First-principles data

formula	space group	case	theory	result	observed
PbZrO4	P2/c	temperature: 300	derived from AMSET without the carriers' screening of phonons (r²SCAN's bands fitted to HSE06's, with spin-orbit coupling), and from the phonons' Boltzmann equation (r²SCAN)	ZT_max (n-type, T = 900 K, κ_ph scaled from 300 K) 0.143	-
ilmenite ZnSnO3	-	-	DFT-r2SCAN	magnetic moment 0.00 μB/atom	-
rubidium gold iodide (Rb2AuI4)	Cmmm, no. 65	-	DFT-r2SCAN	ρ 4.53 g/cm^3; E_hull (compound itself excluded from the hull) 53 meV/atom; crystal binding energy relative to isolated atoms 2.43 eV per atom	-
aragonite CaCO3	-	-	DFT-r2SCAN	volume 11.2 A^3/atom	volume 11.36 Å³/atom (diffraction)
Zr6ZnBi2	P-62m	-	DFT-r2SCAN	volume 22.8 A^3/atom	-
Th3C2Cl	P63/mmc, no. 194	-	DFT-r2SCAN	formation energy per atom -0.91 eV per atom	-
silver nickel oxide (Ag2NiO2)	C2/m, no. 12	-	DFT-r2SCAN	ρ 8.53 g/cm^3; E_hull (compound itself excluded from the hull) 34 meV/atom; crystal binding energy relative to isolated atoms 3.82 eV per atom; DOS at the Fermi level 0.32 per eV per atom	-
tin telluride (Sn3Te4)	Cmmm, no. 65	temperature: 300	DFT-r2SCAN	relative weight of four-phonon processes in the scattering of heat-conducting phonons at 300 K (r2SCAN Boltzmann transport) 14.0 %; cutoff MFP giving half of the total lattice thermal conductivity at 300 K by the BTE with the r2SCAN meta-GGA 3.8 nm	-